{"compound": "ZrNb5", "space_group": "P4/mmm", "method": "DFT (r2SCAN)", "formation energy from the elements [eV atom⁻¹]": 0.04}
{"compound": "BN (boron nitride)", "space_group": "Amm2", "method": "r2SCAN+D4", "volume [Å³ per atom]": 7.9, "lab value": "BN (F-43m): volume = 5.91 Å³/atom (diffraction)"}
{"compound": "SrPd2Zn3", "space_group": "P6/mmm", "method": "DFT (PBEsol)", "intrinsic resistivity at 300 K [μΩ·cm]": 10.7}
{"compound": "Rb3TaO4", "space_group": "Pmmn", "method": "DFT (r2SCAN)", "volume [Å³ per atom]": 22.4}
{"compound": "ZrTi2S6", "space_group": "C2/m", "method": "hybrid DFT (HSE06)", "calculated E_g^dir [eV]": 1.15}
{"compound": "LiPtBi", "space_group": "F-43m", "method": "DFT (r2SCAN)", "solar absorptance α_s (flat surface) [%]": 32, "−Re(ε)/Im(ε) at a wavelength of 633 nm": 1.84, "optical reflectivity at a wavelength of 633 nm [%]": 77, "visible light transmission (VLT) at 10 nm film thickness [%]": 56}
{"compound": "W2Tc2Al11", "space_group": "P-1", "method": "DFT (r2SCAN)", "volume [Å³ per atom]": 15.3}
{"compound": "NiAs-type VP", "space_group": "P63/mmc", "method": "r2SCAN+rVV10, from the optical spectrum", "conduction-electron plasma energy [eV]": 2.59}
{"compound": "BaAl2", "space_group": "Fd-3m", "system": "compare: elements", "method": "DFT-LDA", "calculated LDA band gap [eV]": 0.00}
{"compound": "Sr2NbSbO6", "space_group": "R3", "method": "DFT (r2SCAN)", "volume [Å³ per atom]": 16.0}
{"compound": "LaTeCl", "space_group": "P4/nmm", "method": "rev-vdW-DF2", "magnetization M [μB/atom]": 0.00}
{"compound": "Cs2HgS2", "space_group": "I4/mmm", "method": "a learned potential, harmonic, on a structure that the potential relaxed and DFT didn't", "minimum optical mode frequency at Γ from a machine-learning force field (MLFF, imaginary modes negative) [cm^-1]": 19, "ML-potential frequency of the top Gamma-point phonon excluding the LO shift [cm^-1]": 384, "MLIP-predicted frequency of the softest cell-doubling mode (negative for an unstable mode) [cm^-1]": 9, "MLIP minimum phonon frequency ω_min (negative if imaginary, otherwise 0) [cm^-1]": 0, "MLIP maximum phonon frequency [cm^-1]": 415, "average phonon frequency from a machine-learning interatomic potential [cm^-1]": 115}
{"compound": "RbMoO3F", "space_group": "P2_1", "method": "DFT (r2SCAN)", "magnetization M [μB/atom]": 0.00}
{"compound": "SnSeS", "space_group": "P2_1/m", "method": "r2SCAN+rVV10", "formation energy from the elements [eV atom⁻¹]": -0.48}
{"compound": "MgRuAl2", "space_group": "P4/mmm", "method": "DFT (r2SCAN)", "volume [Å³ per atom]": 15.3}
{"compound": "Cu3TiSe4", "space_group": "P-43m", "method": "DFT (r2SCAN)", "volume [Å³ per atom]": 22.3}
{"compound": "delafossite LuAgO2", "method": "hybrid DFT (HSE06)", "ε_∞": 4.31, "lowest zone-center optical phonon frequency [cm^-1]": 78, "frequency of the highest optical mode at the Γ point (LO–TO splitting included) [cm^-1]": 643}
{"compound": "double perovskite strontium aluminum tantalate", "system": "temperature: 300, grain: 20", "method": "DFT (r2SCAN)", "max. principal κ_L (300 K, BTE, r2SCAN) [W m⁻¹ K⁻¹]": 9.05, "lattice contribution to the thermal conductivity at 300 K (directional average, single isotope per element, r2SCAN + BTE) [W m⁻¹ K⁻¹]": 9.06, "proportion of heat-carrying phonon scattering due to four-phonon interactions in an r2SCAN BTE calculation at 300 K [%]": 15, "MFP below which phonons contribute 50% of κ_lat at 300 K (r²SCAN, BTE) [nm]": 6.9}
{"compound": "LuAlCO", "space_group": "P-3m1", "method": "DFT (r2SCAN)", "volume [Å³ per atom]": 12.7}
{"compound": "Hg2PdF4", "space_group": "Immm", "method": "r2SCAN+rVV10", "remark": "without LO-TO splitting", "top zone-centre optical mode [cm^-1]": 496}
{"compound": "infinite-layer SrFeO2", "method": "r2SCAN+rVV10", "electron density-of-states effective mass [m_e]": 0.49, "minimum directional electron effective mass [m_e]": 0.15, "m*_e along the heaviest axis [m_e]": 0.93, "splitting between the lowest and next conduction bands at the conduction band minimum [eV]": 1.34, "hole DOS mass [m_e]": 5.48, "minimum eigenvalue of the hole effective-mass tensor [m_e]": 0.54}
{"compound": "Sn3Se2Br2", "space_group": "P2_1/m", "method": "DFT (r2SCAN)", "magnetization M [μB/atom]": 0.00}
{"compound": "GeNb2Te4", "space_group": "P21/c", "method": "r2SCAN+rVV10", "formation energy from the elements [eV atom⁻¹]": -0.55}
{"compound": "Li2MgGeS4", "space_group": "P-42m", "system": "gap: own, wavelength: 589, thickness: 500", "method": "r2SCAN with independent particles and r2SCAN's gap", "electronic contribution to the relative permittivity at the independent-particle level": 3.57}